According to DFT-PBEsol, Li13Sn5 (space group P-3m1) (+0.8% uniaxial strain along [1-100]) has a volume of 18 Å³/atom. In experiments on unstrained Li13Sn5 (P-3m1), the volume is 18.20 Å³/atom (diffraction). According to DFT-r2SCAN, LiO4I (space group #88) has an electron effective mass of 0.67 m_e. At the SevenNet-0 (machine-learned potential) level, cobalt monogermanide (CoGe) (space group #221) shows a bulk modulus of 184 GPa. According to DFT-PBEsol, A-type lanthanum sesquioxide (+0.75% biaxial strain in the (10-10) plane) has a static dielectric constant of 27. As measured, unstrained La2O3 (hexagonal, P-3m1) has a static permittivity of 30. At the PBE0@PBE level, ordered CsCl0.6Br0.4 (space group #65) shows a calculated band gap of 6.8 eV. According to PET-MAD-S 1.6+D3(BJ) (machine-learned potential), BiLiNF (space group #160) has an elastic constant C11 of 102.9 GPa, an elastic constant C12 of 100.2 GPa, an elastic constant C13 of 25.03 GPa, an elastic constant C33 of 50.95 GPa and an elastic constant C44 of 2.57 GPa. According to DFT-PBEsol, ScGaO3 (space group P63/mmc) (+2% biaxial strain in the (0001) plane) has an electron effective mass of 0.37 m_e. According to DFT-PBEsol, wurtzite cadmium monosulfide (+2.4% biaxial strain in the (11-20) plane, other dimensions held) (remark: doubtful) has a mean electronic relative permittivity of 6.392 and a long-wavelength refractive index (mean over directions) of 2.528. Experiment gives unstrained CdS (P63mc) an electronic permittivity of 5.26. Experiment gives unstrained CdS (wurtzite, P63mc) a refractive index of 2.506 (at 589 nm, 293 K). At the DFT-PBEsol level, Ni5PtFe4 (space group #10) shows a formation energy of -0.1 eV/atom. According to PBE+D3(BJ), AlGaAsSb (space group #25) has a calculated smallest direct gap of 0.335 eV. At the GFN1-xTB (tight binding) level, Sn3Ge2Si (space group P3m1) shows a volume of 28 Å³/atom. According to AM05, Ti3N2O3 (space group Cmc21) (+2.4% biaxial strain in the (001) plane) has a hole mass (harmonic mean over directions) of 1.445 m_e. At the DFT-PBEsol level, Al2Cu (space group Fm-3m) (at 20 GPa) shows a density of states within about 0.2 eV of the Fermi level of 0.258 states/eV per atom and a mean Fermi velocity of 11.66 10⁵ m/s. At the PW91 level, VMnC2 (space group #38) (remark: doubtful: it includes the strain energy of another functional's geometry) shows a formation energy of 0.2 eV/atom. At the DFT (LDA) level, calcite-type indium(III) borate (space group #167) (-4.5% biaxial strain in the (10-10) plane) shows a hole mass (harmonic mean over directions) of 1.308 m_e. At the DFT-PBE level, Co2TiWO8 (space group Amm2) (on the lattice of Co2ZrWO8) shows a magnetic moment of 0.7 μB/atom.